Computed values

Compound; Symmetry; Case; measured; Theory; Result
CsCu2I3; #63; -; volume 35.30 Å³/atom (diffraction); r²SCAN+rVV10; cell volume per atom 33.9 A^3/atom
CaRh2Si2; #139; (103) surface plane; -; r²SCAN+rVV10; surface energy per unit area 1.67 J/m^2